Simulation summary

formula; space group; method; result; measured
Ba2Cu3O4Cl2; I4/mmm; r2SCAN0; "lattice constant a 5.490 Å; lattice constant c 13.991 Å"; a = 5.519, c = 13.834 Å (single crystal, single-crystal X-ray diffraction)
zinc-blende CdSe; F-43m; r2SCAN; lattice constant a 6.135 Å; a = 6.077 Å (zinc blende, perpendicular to surface, X-ray diffraction)
rock-salt CeS; -; SCAN; bulk modulus 74 GPa; bulk modulus 82 GPa (powder, isothermal, static compression)
Ni3B; Pnma; r2SCAN-L; formation energy -0.22 eV/atom; formation enthalpy -88.9 kJ/mol (orthorhombic, 298 K)